Computed values

compound  symmetry  case  functional  remark  theoretical minimum direct band gap [eV]  experimental value
La2O7Sn2 pyrochlore  -  uniaxial strain ∥ [110]: +3%  HSEsol  -  4.150  unstrained La2O7Sn2 (pyrochlore, Fd-3m): band gap = 4.5 eV
Al2BaO8Si2  P-3  -  revPBE0  -  7.812  -
half-Heusler GePtTi  F-43m  uniaxial strain ∥ [110]: +1.5%, transverse dimensions constant  LDA  -  1.710  -
InAl7As7Sb  Cm  -  PBEsol  -  1.142  -
AuCl3  P21/c  at 1 GPa  B1WC  -  2.431  -
Cd4Mg2S3Se2Te  Cm  +1.8% [100]/[010] shear strain  GW (G0W0 from r2SCAN)  -  2.205  -
As3SbTe6  P2_1/m  (001) plane strained biaxially by +3.6%  TM  -  0.476  -
Al2LaLuO6  R32  -  HSE06@PBE  -  7.105  -
In4BPAs4  Imm2  -  HSE06  -  0.440  -
Ag2SeSiTe2  Cmc2_1  -  rMGGAC  -  1.398  -
shcherbinaite (O5V2)  -  +3% [001]/[010] shear strain  AM05  -  1.954  unstrained O5V2 (Pmmn): smallest direct gap = 2.3 eV (powder, diffuse reflectance)
AlGaIn3N5  R3m  uniaxial strain ∥ [11-20]: -2.25%  LDA  doubtful: the gap is so narrow that the bands may be crossed or inverted  0.072  -